Calculated properties

Compound	Space group	System	Method	Volume [Å³/atom]	measured
ordered InP0.5As0.5	F-43m, No. 216	(001) in-plane biaxial strain of -1.6%	GFN1-xTB (tight binding)	26.9	-
B2 CuZr	-	+1.6% [110] uniaxial strain	MACE-MPA-0 (machine-learned potential)	17.6	-
chalcopyrite BeSnAs2	-	+0.5% [110] uniaxial strain	PBEsol	22.0	-
ThGa	Cmcm	-	PET-OMat-S (machine-learned potential)	25.9	ThGa (Pnma): volume 25.58 Å³/atom (diffraction)
CuGeO2	P4/nmm	at 5 GPa	PBEsol+U	13.0	-
ZnAl2O4 spinel	-	-	LDA	9.2	volume 9.44 Å³/atom (diffraction)
Al3PAs2	I-4m2, No. 119	-	PET-OMat-S (machine-learned potential)	22.6	-
Ti3InO6	R3	-	PET-OMat-S (machine-learned potential)	11.4	-
In2AgZn	Fm-3m, No. 225	-	PBE	22.0	-
MgZn2O3	R3	at 10 GPa	SevenNet-0 (machine-learned potential)	11.5	-
HfP	P63/mmc, No. 194	-	rev-vdW-DF2	18.3	-
Au2Bi2PNCl2	R3m, No. 160	P = 4.5 GPa	rVV10	22.8	-